First-principles data

r²SCAN gives TiNbIr2 (space group P4/mmm) a formation energy of -0.80 eV/atom. r²SCAN predicts that AgSc5S8 (space group F-43m, no. 216) has a formation energy of -1.95 eV/atom. r²SCAN+U gives Mg3VO4 (space group P2/c, no. 13) a formation energy of -2.81 eV/atom. r²SCAN+rVV10 gives CsCdAs (space group P4/nmm, no. 129) a formation energy of -0.57 eV/atom. r²SCAN predicts that CaCo2B2 (space group I4/mmm) has a formation energy of -0.35 eV/atom. r²SCAN predicts that GdZnGaGe2 (space group P3m1, no. 156) has a formation energy of -0.46 eV/atom. r²SCAN gives Th3Mg2Zn9 (space group Immm) a formation energy of -0.29 eV/atom. r²SCAN gives Sc5ZrCo4 (space group P4/mmm, no. 123) a formation energy of -0.23 eV/atom. r²SCAN predicts that Ba2Ca(BO3)2 (space group C2/m, no. 12) has a formation energy of -3.10 eV/atom. r²SCAN gives Mn5Ni8Sn3 (space group R-3m) a formation energy of -0.24 eV/atom. OFR2 gives MoRu2 (space group C2/m, no. 12) a formation energy of 0.01 eV/atom. r²SCAN+U predicts that Th2S3-type Ti2O3 has a formation energy of -3.08 eV/atom. In experiments on Ti2O3 (R-3c), the formation enthalpy is -1520 kJ/mol, or -3.151 eV/atom (298 K). r²SCAN+rVV10 predicts that BaHgS2 (space group Pmc2_1, no. 26) has a formation energy of -1.40 eV/atom. r²SCAN gives Th2NiZnGe2 (space group Pmm2, no. 25) a formation energy of -0.76 eV/atom. r²SCAN gives La4TaN5 (space group I4) a formation energy of -1.50 eV/atom. r²SCAN predicts that Ca2Hf3O8 (space group C2/m) has a formation energy of -3.63 eV/atom. r²SCAN gives Rb2Sr3I8 (space group C2/m) a formation energy of -1.89 eV/atom. r²SCAN gives NiCrTiS4 (space group Cm) a formation energy of -1.09 eV/atom. r²SCAN predicts that Ta2O3(TeO3)2 (space group P21/c) has a formation energy of -2.17 eV/atom. r²SCAN+D4 predicts that MoBr2Cl2 (space group P2/c, no. 13) has a formation energy of -0.91 eV/atom. r²SCAN predicts that dolomite-type SrMg(CO3)2 has a formation energy of -2.33 eV/atom. r²SCAN+rVV10 predicts that Ag2PdO2 (space group Immm, no. 71) has a formation energy of -0.35 eV/atom. r²SCAN predicts that zircon-type CeSiO4 has a formation energy of -3.35 eV/atom. In the lab, CeSiO4 (I41/amd) shows a formation enthalpy of -1972 kJ/mol (powder, 298 K, oxide melt solution calorimetry). r²SCAN predicts that V3Se4 (space group C2/m, no. 12) has a formation energy of -1.05 eV/atom. r²SCAN gives AgCuCdSiS4 (space group I-4, no. 82) a formation energy of -0.60 eV/atom. r²SCAN+U gives ZrVF6 (space group Fm-3m) a formation energy of -3.66 eV/atom. GGA-PBEsol gives zincblende FeN (space group F-43m, no. 216) a formation energy of -0.28 eV/atom. r²SCAN+rVV10 predicts that CaIn2O4 (space group Fd-3m) has a formation energy of -2.30 eV/atom. r²SCAN predicts that ordered Ga0.25Al0.75As (space group P-43m, no. 215) has a formation energy of -0.58 eV/atom. r²SCAN+rVV10 predicts that BaCdSbF (space group P4/nmm, no. 129) has a formation energy of -2.05 eV/atom. r²SCAN predicts that Y2OsGa3 (space group P6_3/mmc, no. 194) has a formation energy of -0.66 eV/atom. r²SCAN gives La11V12O36 (space group P1, no. 1) a formation energy of -3.25 eV/atom.